Calculated properties

GFN1-xTB (tight binding) run on AlGa3As4 in P-4m2 finished: volume = 23.4 Å³ per atom
PBEsol run on Pd4Co2Si3 in Amm2, No. 38 finished: volume = 12.8 Å³ per atom
MACE-MPA-0 (machine-learned potential) run on ZrHf2C3 in C2/m, No. 12 finished: volume = 12.8 Å³ per atom
PET-OMat-S (machine-learned potential) run on SnGe in R3m, No. 160 finished: volume = 30.3 Å³ per atom
PBE run on CsGaTe2 in C2/c finished: volume = 43.6 Å³ per atom
PBEsol run on CaAu2Cd in Fm-3m finished: volume = 20.3 Å³ per atom
r2SCAN run on Pb2ZrTiO6 in P4/mmm, No. 123 finished: volume = 13.2 Å³ per atom
PET-OMat-S+D3(BJ) (machine-learned potential) run on AlIn2GaAs3P in Cm, No. 8 finished: volume = 24.8 Å³ per atom
LDA run on ilmenite CdSnO3 in R-3 finished: volume = 12.6 Å³ per atom
LDA run on SnGeSe2 in Cmc21 finished: volume = 24.8 Å³ per atom
r2SCAN run on HfMoO5 in Pmc2_1, No. 26 finished: volume = 16.9 Å³ per atom
MACE-MPA-0+D3(BJ) (machine-learned potential) run on antifluorite Na2S in Fm-3m finished: volume = 22.5 Å³ per atom [measured: volume 23.39 Å³/atom (diffraction)]
PBE run on Ru2GeSi in P21 finished: volume = 13.9 Å³ per atom
PBE+D3(BJ) run on Mg2Br3Cl in Cm, No. 8 finished: volume = 25.4 Å³ per atom
PET-OMAD-S (machine-learned potential) run on Al3PSbAs in Cm, No. 8 finished: volume = 23.9 Å³ per atom
PET-MAD-S 1.6 (machine-learned potential) run on TlBiSeTe in R3m, No. 160 finished: volume = 33.0 Å³ per atom